Computed values

[PET-OMAD-S (machine-learned potential)] HgZn2AsI3 (Pm, monoclinic), (010)-plane biaxial strain: +0.8% (remark: without LO-TO splitting): ω_max(Γ) = 254 cm^-1
[MACE-MPA-0 (machine-learned potential)] ordered Mg0.25Cd0.25Hg0.5Se (Cm, monoclinic) (remark: without LO-TO splitting): ω_max(Γ) = 248 cm^-1
[DFT-r2SCAN] CaAu3SnGe (P-6m2) (remark: without LO-TO splitting): ω_max(Γ) = 168 cm^-1
[DFT-r2SCAN] ZrAuAsO5 (C2/c, monoclinic) (remark: without LO-TO splitting): ω_max(Γ) = 915 cm^-1
[PET-MAD-S 1.6 (machine-learned potential)] Ge3S2Te (P-3m1, trigonal) (remark: without LO-TO splitting): ω_max(Γ) = 227 cm^-1
[HISS] C40 titanium disilicide (remark: without LO-TO splitting): ω_max(Γ) = 410 cm^-1
[DFT-PBEsol] AgAuMg2 (P4/mmm, tetragonal) (remark: without LO-TO splitting): ω_max(Γ) = 264 cm^-1
[PET-OMat-S+D3(BJ) (machine-learned potential)] beta-MoSi2 (P6222), +2.4% biaxial strain in the (10-10) plane, other dimensions held (remark: without LO-TO splitting): ω_max(Γ) = 396 cm^-1; vs expt.: unstrained MoSi2 (I4/mmm): highest zone-centre phonon = 440 cm⁻¹ (Raman scattering)
[MACE-MPA-0+D3(BJ) (machine-learned potential)] AgScS2 (P-4m2) (remark: without LO-TO splitting): ω_max(Γ) = 328 cm^-1
[DFT-PBEsol] WNbTa4C3 (P3m1, trigonal) (remark: without LO-TO splitting): ω_max(Γ) = 672 cm^-1
[PET-OMat-S (machine-learned potential)] MgHg2Zn2Te5 (R3m) (remark: without LO-TO splitting): ω_max(Γ) = 261 cm^-1
[DFT-PBEsol] AlTiC2 (P4/mmm, tetragonal) (remark: without LO-TO splitting): ω_max(Γ) = 600 cm^-1
[MACE-MPA-0 (machine-learned potential)] Mg4CsPAs2 (P4/mmm, tetragonal), (100)-plane biaxial strain: +2% (remark: without LO-TO splitting): ω_max(Γ) = 281 cm^-1
[DFT-r2SCAN] AuTiB (Cmcm, orthorhombic) (remark: without LO-TO splitting): ω_max(Γ) = 838 cm^-1
[r²SCAN+D4] CdSiN2 (I-42d, tetragonal) (remark: without LO-TO splitting): ω_max(Γ) = 929 cm^-1
[DFT-r2SCAN] indium orthotantalate (Cmmm, orthorhombic), -1% axial strain in the [100] direction (remark: without LO-TO splitting): ω_max(Γ) = 829 cm^-1; vs expt.: unstrained InTaO4 (P2/c): highest zone-centre phonon = 829 cm⁻¹ (powder, Raman scattering)
[DFT-PBEsol] GaV2C MAX phase, +3.6% axial strain in the [11-20] direction (remark: without LO-TO splitting): ω_max(Γ) = 729 cm^-1
[DFT-HSE06] Zr2CaTeO8 (Cmmm, orthorhombic), (001)-plane biaxial strain: +3% (remark: without LO-TO splitting): ω_max(Γ) = 753 cm^-1
[vdW-DF2] Li2CsSeCl (I4mm, tetragonal) (remark: without LO-TO splitting): ω_max(Γ) = 413 cm^-1
[vdW-DF3-opt2] TlF (P4/nmm), at 2 GPa (remark: without LO-TO splitting): ω_max(Γ) = 217 cm^-1
[PET-MAD-S 1.6 (machine-learned potential)] AlCuAg (Ama2, orthorhombic) (remark: without LO-TO splitting): ω_max(Γ) = 301 cm^-1
[DFT (LDA)] GeSb2Se4 (R-3m), -2.25% uniaxial strain along [0001] (remark: without LO-TO splitting): ω_max(Γ) = 209 cm^-1
[MACE-MPA-0 (machine-learned potential)] BeMgAsH (P3m1, trigonal) (remark: without LO-TO splitting): ω_max(Γ) = 1528 cm^-1
[rVV10] Ti2TaS5Se (P3m1), at 6 GPa (remark: without LO-TO splitting): ω_max(Γ) = 403 cm^-1
[N12] Hg5CdS2Te4 (P3m1, trigonal) (remark: without LO-TO splitting): ω_max(Γ) = 256 cm^-1
[DFT-r2SCAN] lanthanum oxyselenide (P-3m1, trigonal) (remark: without LO-TO splitting): ω_max(Γ) = 391 cm^-1
[r²SCAN+D3(BJ)] ordered Al2Se1.5S1.5 (Cm, monoclinic), uniaxial ε_[001] = +1%, ε_⊥ = 0 (remark: without LO-TO splitting): ω_max(Γ) = 512 cm^-1
[DFT-r2SCAN] Al4CdAs4S (R3m, rhombohedral) (remark: without LO-TO splitting): ω_max(Γ) = 457 cm^-1
[DFT-PBEsol] Ga3P2As (Pmm2, orthorhombic) (remark: without LO-TO splitting): ω_max(Γ) = 374 cm^-1
[DFT-PBEsol] ZnHfMg (P4/nmm, tetragonal) (remark: without LO-TO splitting): ω_max(Γ) = 260 cm^-1
[PET-OMat-S (machine-learned potential)] Fe7Pd2 (P-31m, trigonal), same cell size and shape as Co2Fe7 (remark: without LO-TO splitting): ω_max(Γ) = 377 cm^-1
[Tersoff (force field)] zinc(II) oxide (F-43m, cubic), uniaxial ε_[001] = +2.4%, ε_⊥ = 0 (remark: without LO-TO splitting): ω_max(Γ) = 693 cm^-1; vs expt.: ZnO (P63mc): highest zone-centre phonon = 552 cm⁻¹ (the silent B1 mode, at 10 K, by inelastic neutron scattering, on a single crystal)